Calculated properties

## Mg₃HfZr₁₂ (No. 123)
r2SCAN+SOC results
DOS within ~0.4 eV of E_F: 1.052 states/eV per atom

## K₂BeO₂ (No. 14)
DFT-HSE06 results
calculated bandgap energy: 4.67 eV

## TaNb2W2Mo (Amm2), (010) surface, 4.5 Å film
DFT-r2SCAN results
mean nearest-neighbour distance: 2.625 angstrom
geometric slab thickness excluding atomic radii: 2.449 angstrom
shortest interatomic contact: 2.515 angstrom

## AuGaSe₂ (No. 33)
SevenNet-0+D3(BJ) (machine-learned potential) results
lowest ω_opt(Γ) (< 0 if imaginary): -25.67 cm-1

## Zr6PdSe2 (P-62m), (10-10) surface, 19.3 Å film
HISS results
calculated bandgap energy: 0.00 eV

## PbCd₃Se₃Te (No. 25), Pb_Cd× defect (next to 2 Se and 2 Te), 32-atom cell
DFT-HSE06 results
avg. 1NN radial relaxation around the defect (+ outward, − inward): 0.243 angstrom
largest displacement of a host atom: 0.429 angstrom

## Ag₃Zn₃Ga₂ (No. 12)
PET-OMAD-S (machine-learned potential) results
remark: doubtful: it relaxed to a cell whose proportions differ from the given one's by over 8%; without LO-TO splitting
highest-frequency Γ mode without LO–TO splitting: 203 cm-1

## InGaAl₂N₄ (No. 121), In_Al× defect, 40-atom cell, from the pure elements
PET-OMat-S (machine-learned potential) results
formation energy: 3.13 eV

## MgAu₅Al (No. 123), V_Au× defect (11-fold site), 28-atom cell
DFT-PBEsol results
DOS within ~0.4 eV of E_F: 0.308 states/eV per atom

## CsLiMgS₂ (No. 119), V_Cs× defect, 25-atom cell
DFT-r2SCAN results
total spin moment per cell: 1 μ_B
maximum atom-resolved spin moment: 0.117 μ_B

## delafossite LaCuO2 (R-3m), Gd substituting for La, 1 in 13
DFT-HSE06 results
remark: doubtful: the step to a band edge, which was taken from another method's bands, may not hold here
calculated largest energy gap near the Fermi level: 4.182 eV
calculated highest occupied to lowest unoccupied eigenvalue gap: 4.182 eV

## ZrSn2TiTe8 (C2/m)
HSE06+D3(BJ) results
DOS within ~0.4 eV of E_F: 0.334 states/eV per atom

## In₅Se₆ (No. 12), Ga_In defect (site 2 of 3), 1 in 15
DFT-PBEsol results
DOS within ~0.4 eV of E_F: 0.249 states/eV per atom

## V₂CrMn (No. 225), neutral vanadium-on-Cr antisite, 32-atom cell, from the pure elements
DFT-r2SCAN results
formation energy: -0.08 eV

## TiAuZnGa (No. 2)
DFT-PBEsol results
Debye temperature Θ_D from the average sound velocity: 325.5 K

## Zr₅Ti₂N₇ (No. 139)
r2SCAN+SOC results
formation enthalpy: -1.90 eV per atom

## Mg₃Cd₃S₂Se₄ (No. 8), S_Se× defect (site 2 of 4), 36-atom cell, from the pure elements
DFT (LDA) results
remark: doubtful: it includes the strain energy of another functional's geometry
formation energy: -0.32 eV

## BaCF (No. 12), (010) face, 4.3 Å film
DFT-PBEsol results
ionization energy: 4.32 eV

## WMo (Fd-3m), (111) surface, 3.6 Å film
DFT-HSE06 results
DOS within ~0.2 eV of E_F: 1.276 states/eV per atom

## Ruddlesden-Popper SrGd₂Al₂O₇, V_O× defect (site 1 of 3), 48-atom cell
DFT-r2SCAN results
total spin moment per cell: 56 μ_B
maximum atom-resolved spin moment: 6.919 μ_B

## RuNiGaAl (Pmmm), neutral Ru-on-Ni antisite, 32-atom cell, from the pure elements
r2SCAN+rVV10 results
formation energy: -0.08 eV

## Y4BS3 (Cmmm)
DFT-r2SCAN results
volume per atom: 21.0 Å3/atom

## CoGa₂Al₆ (No. 71), (010) face, 11.9 Å film
DFT (LDA) results
DOS within ~0.2 eV of E_F: 0.411 states/eV per atom

## double perovskite NaLa₂RuO₆
HISS results
remark: not the ground state
calculated largest energy gap near the Fermi level: 3.437 eV
calculated highest occupied to lowest unoccupied eigenvalue gap: 3.437 eV
maximum atom-resolved spin moment: 1.934 μ_B
expt.: ordered moment 1.87 μB (monoclinic double perovskite, for Ru, 4 K, neutron powder diffraction)